With AMSET without the carriers' screening of phonons (r2SCAN's bands fitted to HSE06's, with spin-orbit coupling), we obtain for ordered BeSn₀.₅Si₀.₅As₂ [I4̄] a μe (AMSET, 900 K) of 90 cm2/V·s, an n-type PF_max at 900 K calculated with AMSET of 65.5 μW/(cm K²), an AMSET-predicted Seebeck coefficient α at 900 K for 10¹⁹ cm⁻³ electron doping of -366 μV/K, a maximum figure of merit zT under electron doping at 900 K using an assumed lattice thermal conductivity of 1.15, an AMSET-calculated n-type mobility at 900 K along the axis with the second-highest mobility of 115 cm2/V·s and a polar optical phonon scattering rate of electrons in the pure crystal at 900 K of 40.7 per ps. Calculations on the (130) surface of Cd1 Hg2 S3 [Imm2] with DFT-r2SCAN yield a γ_surf of 0.3 J/m². Calculations on In1 S3 Sc1 [Cmc2₁] with strained cells' levels (r2SCAN, without spin-orbit coupling) yield an electron deformation potential of 1.3 eV. Calculations on the (010) surface of I4 Nb1 [Cmc2₁] with r2SCAN+rVV10 yield a γ_surf of 0.2 J/m². With r2SCANh, we obtain for Magnéli phase V₅O₉ [P1̄] a largest atom-resolved magnetic moment of 1.45 μB, a magnetisation μ0M of 0.58 T and an energy advantage of parallel spin alignment over the best alternative arrangement of 3 meV per magnetic atom. With DFT-r2SCAN, we obtain for ScHf2Ga3 [Imm2] a net magnetization of 0.0 μB per atom. With AMSET without the carriers' screening of phonons (r2SCAN's bands fitted to HSE06's, with spin-orbit coupling), we obtain for LiGaO2 [Pna21] a fraction of electron scattering due to polar phonons in the pure crystal at 600 K of 89 %, an n-type power factor anisotropy at 600 K (AMSET, best-axis peak over worst-axis value at the same doping) of 1.1, a maximum n-type power factor along the best axis at 600 K (AMSET) of 1.9 μW/(cm K²), an n-type electrical conductivity from AMSET at a carrier density of 10¹⁹ cm⁻³ and T = 600 K of 25 S/cm and an electron drift mobility μ computed using AMSET at a carrier density of 10¹⁹ cm⁻³ and 600 K of 16 cm2/V·s. With Boltzmann equation in r2SCAN, we obtain for F1 La1 Po1 [P6₃/mmc] a r2SCAN coherence fraction κC/(κP + κC) at 300 K of 2.37 %, a lattice thermal conductivity anisotropy ratio κ_max/κ_min at 300 K (BTE, r2SCAN) of 1.15, a lattice thermal conductivity along the least conductive direction at 300 K (BTE, r2SCAN) of 2.91 W/m·K, a mean fractional phonon linewidth ⟨Γ/ω⟩ at T = 300 K from r²SCAN of 2.0 % and a mean κ_lat at T = 300 K obtained by solving the phonon Boltzmann equation with r2SCAN force constants of 3.05 W/m·K. Calculations on Ca2Sb2O7 [Imma] with an optimally tuned hybrid with spin-orbit coupling yield a calculated VBM–CBM gap of 4.9 eV. Experiment gives it an optical gap of 4.5 eV (from a Tauc plot, at an unstated temperature, by diffuse reflectance, on a powder). Calculations on La2 O5 Re1 [I4/m] with DFT-HSE06 yield a formation enthalpy of -2.9 eV/atom. Calculations on Gd5Y3O12 [C2] with DFT-r2SCAN (remark: the magnetic order is undecided) yield a net magnetization of 0.0 μB per atom. With an optimally tuned hybrid with spin-orbit coupling, we obtain for O3 Sr1 Zn2 [Pmn2₁] a calculated VBM–CBM gap of 4.1 eV. Calculations on Mg3 Mo1 N4 [Pmn2₁] with DFT-r2SCAN yield a bulk elastic modulus of 128 GPa. Calculations on Zr3GeO [Cmcm] with DFT-r2SCAN yield a phonon-limited resistivity at 300 K along the most conductive direction (r2SCAN) of 29.34 uOhm cm. Calculations on the (101) surface of chalcopyrite-type ZnGeP₂ with r2SCAN+rVV10 yield a γ_surf of 1.1 J/m². With DFT-r2SCAN, we obtain for Ga5 Mn1 V1 [Cmmm] a volume of 15 Å3/atom.